DFT results

hybrid DFT (HSE06) gives Fe3CoSi4 in R3 a computed band gap of 0.00 eV.
DFT (r2SCAN) predicts that Ag$_2$CuF$_4$ in Cmce, orthorhombic (remark: doubtful) has a mean electron effective mass of 0.52 electron masses.
HSE06+BSE gives AlSiGe$_2$C$_3$N in Pm, monoclinic a refractive index at 589 nm with excitons of 2.665.
r²SCAN+rVV10 gives CoFe in Pnma a volume of 11.4 Å³ per atom. When CoFe (Pm-3m) is measured, the volume is 11.66 Å³/atom (diffraction).
DFT (PBEsol) predicts that FeCo4Ni8 in C2/m (at 4 GPa) has a longest distance from Fe to its first shell of neighbours of 2.447 Å and a change in volume of -1.634 %.
r²SCAN+rVV10 predicts that MoSn2S2Se4 in P3m1 (at 4.5 GPa) has a volume of 21.2 Å³ per atom.
DFT (r2SCAN) gives YNi2 in Fd-3m a density of 7.573 g/cm³, a mean distance to the nearest neighbour of 2.664 Å, a lattice constant a of 7.126 Å and a mean distance from the Y site to its 16 nearest neighbours of 2.987 Å. When YNi2 (Fd-3m) is measured, a = 7.188 Å (MgCu2 type (C15)).
DFT (r2SCAN) predicts that Pd$_3$InSn$_2$ in P6$_3$/mmc, hexagonal has a volume of 20.5 Å³ per atom.
OFR2 gives PtIn$_3$ in I4/mmm, tetragonal a density of states within about 0.2 eV of the Fermi level of 0.425 states/eV per atom and a mean Fermi velocity of 9.283 10⁵ m/s.
HSE12 predicts that NbMn$_2$Ga in Fm$\bar{3}$m, cubic (AFM, alternating (001) planes) has a density of states within about 0.4 eV of the Fermi level of 0.323 states/eV per atom, a spin polarisation near the Fermi level of -20.29 % and a largest spin moment on one atom of 4.304 μB.
DFT-LDA predicts that Pt$_2$Al$_3$ in P$\bar{3}$m1, trigonal (+1.2% strain applied along the [0001] axis) has a density of states within about 0.2 eV of the Fermi level of 0.168 states/eV per atom, an energy relative to the unstrained cell of 1.814 meV/atom and a uniaxial stress, positive in tension of 3.076 GPa.
HSE06@PBE predicts that chalcopyrite LiGaTe$_2$ has a computed smallest direct gap of 2.529 eV. Experiment gives it a band gap of 2.31 eV (chalcopyrite).